Computed values

Task: estimate the PBE+D3(BJ) result for TaAlF5 (tantalum aluminum fluoride) (Immm) (ε_biax = +4.5% in the (001) plane).
Answer: cell volume per atom 15 Å³/atom

Measurements on HfPtSi (Pnma) find a volume of 15.91 Å³/atom (diffraction).
Q: What does GGA-PBE give for HfPtSi (hafnium platinum silicide) (Pnma)?
A: The cell volume per atom is 16 Å³/atom.

Task: estimate the GFN1-xTB (tight binding) result for CoNiSi4 (cobalt nickel silicide) (P4/mmm).
Answer: cell volume per atom 14 Å³/atom

In the lab, InN (P63mc) at ambient pressure shows a volume of 15.39 Å³/atom (diffraction).
Q: What does GGA-PBEsol give for w-indium nitride (under 1.5 GPa)?
A: The cell volume per atom is 15 Å³/atom.

Task: estimate the GGA-PBEsol result for CsRbGeI6 (F-43m).
Answer: cell volume per atom 40 Å³/atom

Q: What does LDA give for HfTi7N8 (hafnium titanium nitride) (P2/m) (ε_biax = -1% in the (100) plane)?
A: The cell volume per atom is 9 Å³/atom.

Q: What does EAM (force field) give for Ta2W2Mo intermetallic (I4mm) (ε_biax = +1% in the (001) plane)?
A: The cell volume per atom is 17 Å³/atom.

In the lab, unstrained Ni2CuSn (Fm-3m) shows a volume of 13.05 Å³/atom (diffraction).
Task: estimate the PET-MAD-S 1.6 (machine-learned potential) result for Ni2CuSn (Ama2) (-1.2% biaxial strain in the (001) plane).
Answer: cell volume per atom 13 Å³/atom

Q: What does WC give for BaHg2As2 (barium mercury arsenide) (I4/mmm) (+2.4% strain applied along the [110] axis)?
A: The cell volume per atom is 25 Å³/atom.

Task: estimate the GGA-PBE result for SnGe6Pb (Pm) (ε_biax = +2% in the (100) plane).
Answer: cell volume per atom 29 Å³/atom

Q: What does GGA-PBE give for lithium bismuthate (R-3c) (ε_biax = +1% in the (0001) plane)?
A: The cell volume per atom is 13 Å³/atom.

Q: What does r²SCAN give for InCu7O4 (indium copper oxide) (C2/m) (ε_biax = -3% in the (001) plane)?
A: The cell volume per atom is 14 Å³/atom.

Task: estimate the GGA-PBEsol result for IrCoGeSi (P21).
Answer: cell volume per atom 13 Å³/atom

Q: What does GGA-PBE give for CsHfF3 (Pm-3m)?
A: The cell volume per atom is 18 Å³/atom.

Task: estimate the r²SCAN result for MgZn4O5 (magnesium zinc oxide) (C2/m).
Answer: cell volume per atom 10 Å³/atom

When LaRhO3 (Pnma) is measured, the volume is 12.43 Å³/atom (294 K, diffraction).
Task: estimate the GGA-PBE result for LaRhO3 (R-3c).
Answer: cell volume per atom 13 Å³/atom